Cr4Al11 [P-1], uniaxially strained by +1.2% along [100] by MACE-MPA-0 (machine-learned potential) → atomic volume 15 Å3/atom
Ta3MoN2 [P3m1] by r2SCAN+SOC → atomic volume 13 Å3/atom
orthorhombic SiSe2 [Ibam], (001) plane strained biaxially by -3% by MACE-MPA-0+D3(BJ) (machine-learned potential) → atomic volume 27 Å3/atom [experiment: unstrained SiSe2 (Ibam): volume 28.25 Å³/atom (diffraction)]
SrPbO3 [R-3c] by HSE06 → atomic volume 15 Å3/atom [experiment: SrPbO3 (Pnma): volume 14.54 Å³/atom (diffraction)]
Sc2Rh4Au2B [I4/mmm] by MACE-MPA-0 (machine-learned potential) → atomic volume 15 Å3/atom
Ag2InF5 [Cmcm], (010) plane strained biaxially by +0.5% by PBEsol → atomic volume 17 Å3/atom
Zr2Al3 [Fdd2] by PET-MAD-S 1.6 (machine-learned potential) → atomic volume 19 Å3/atom
Sr6LiMgIn4 [C2/m], uniaxially strained by -0.5% along [100] by PET-OMAD-S (machine-learned potential) → atomic volume 33 Å3/atom
C6H10F6N2Si [P2/c] by PET-MAD-S 1.6+D3(BJ) (machine-learned potential) → atomic volume 9 Å3/atom [experiment: volume 9.40 Å³/atom (100 K, diffraction)]
In3P2Sb [I4/mmm], at 1 GPa by HSE06 → atomic volume 23 Å3/atom
Li7Mg5Ni4Ag2 [Cm], (001) plane strained biaxially by +0.5% by PET-OMAD-S (machine-learned potential) → atomic volume 15 Å3/atom
ZnCdTe2 [P-4m2] by PBEsol → atomic volume 31 Å3/atom